Computed values

1. MnNiP₂S₆ in C2, #5: rev-vdW-DF2 a 5.883 Å, b lattice parameter 10.20 Å, lattice constant c 6.614 Å, D_calc 3.220 g/cc, average nearest-neighbour interatomic distance 2.135 Å, angle between the a and c axes of the conventional cell 107.0 °
2. Hf2Ag in I4/mmm, +3% biaxial strain in the (001) plane: r2SCAN (remark: doubtful: differences from other cells or methods may come from unequal k-meshes, smearings or other settings) lowest optical phonon frequency at Γ (imaginary shown as negative) 105.1 cm-1
3. MgO in Fm-3m, #225: MACE-MPA-0 (machine-learned potential) V/N 9.6 A^3/atom [expt.: volume 9.35 Å³/atom (300 K, diffraction)]
4. V₂CuAl in P3m1, #156: PBEsol DOS within ~0.2 eV of EF 1.020 states/eV per atom, average electron speed at the Fermi level 2.350 10⁵ m/s
5. 3C-GeC, -0.75% equibiaxial strain in (110): PET-OMAD-S (machine-learned potential) V/N 11.7 A^3/atom
6. Be₂Ge in Fm-3m, #225, +0.75% equibiaxial strain in (110): PBE DOS within ~0.2 eV of EF 0.098 states/eV per atom, total energy per atom referenced to zero strain 0.848 meV atom⁻¹, mean biaxial stress (tension positive) 1.487 GPa
7. MoNbCN in Pmm2, #25: PET-MAD-S 1.6 (machine-learned potential) V/N 10.8 A^3/atom
8. In3AlP2Sb2 in R3m, +0.5% uniaxial strain along [11-20]: PBEsol V/N 28.5 A^3/atom
9. Mo₄STe₇ in Cm, #8, -1% equibiaxial strain in (001): rev-vdW-DF2 V/N 24.1 A^3/atom
10. PdCoAl₄ in R-3m, #166, under 10 GPa pressure: r2SCAN DOS within ~0.2 eV of EF 0.424 states/eV per atom
11. TaW₂MoSe₈ in Pmm2, #25, +2% biaxial (010) strain at constant perpendicular cell length: GFN1-xTB (tight binding) DOS within ~0.4 eV of EF 0.289 states/eV per atom, total energy per atom referenced to zero strain 8.577 meV atom⁻¹, mean biaxial stress (tension positive) 3.520 GPa
12. GaAl₂N₃ in Immm, #71, +0.8% uniaxial strain parallel to [100]: PBEsol electron effective mass m* 0.37 mₑ
13. PbZrO₂Se in P4/mmm, #123: PBEsol electron effective mass m* 0.13 mₑ
14. Rb₄IrAuC₄ in P-3m1, #164: MACE-MPA-0 (machine-learned potential) (remark: without LO-TO splitting) highest phonon wavenumber at q = 0 (without LO–TO splitting) 1710 cm-1
15. Nb3VSe8 in P3m1: PBE magnetic moment 0.08 μB/atom
16. MoSi3C4 in P3m1: PET-OMAD-S (machine-learned potential) bulk modulus B 215 GPa